Q: What does r²SCAN+D4 give for rhombohedral AlSiS [R-3m] (temperature: 300)?
A: The maximum directional lattice thermal conductivity at 300 K from the Boltzmann transport equation with r2SCAN is 42.22 W m-1 K-1, the Tr(κ_L)/3 of the isotopically pure material at 300 K (BTE, r2SCAN functional) is 29.87 W m-1 K-1, the 4-phonon to total scattering rate ratio for heat-carrying modes (phonon BTE, r2SCAN, 300 K) is 7.2 %, the phonon mean free path at 50% cumulative lattice thermal conductivity at 300 K (BTE, r2SCAN) is 81.3 nm, the lattice thermal conductivity along the a axis at 300 K from the Boltzmann transport equation with r2SCAN is 42.22 W m-1 K-1 and the lattice thermal conductivity along the b axis at 300 K (BTE, r2SCAN) is 42.22 W m-1 K-1.

Q: What does r2SCAN meta-GGA give for rhombohedral thulium oxide [R-3c] (temperature: 300)?
A: The maximum directional lattice thermal conductivity at 300 K from the Boltzmann transport equation with r2SCAN is 15.32 W m-1 K-1, the Tr(κ_L)/3 of the isotopically pure material at 300 K (BTE, r2SCAN functional) is 15.01 W m-1 K-1, the 4-phonon to total scattering rate ratio for heat-carrying modes (phonon BTE, r2SCAN, 300 K) is 3.7 %, the phonon mean free path at 50% cumulative lattice thermal conductivity at 300 K (BTE, r2SCAN) is 136.5 nm, the lattice thermal conductivity along the a axis at 300 K from the Boltzmann transport equation with r2SCAN is 15.32 W m-1 K-1 and the lattice thermal conductivity along the b axis at 300 K (BTE, r2SCAN) is 15.32 W m-1 K-1.
Experiment gives Tm2O3 (Ia-3) a thermal conductivity of 9.64 W/(m K) (300 K).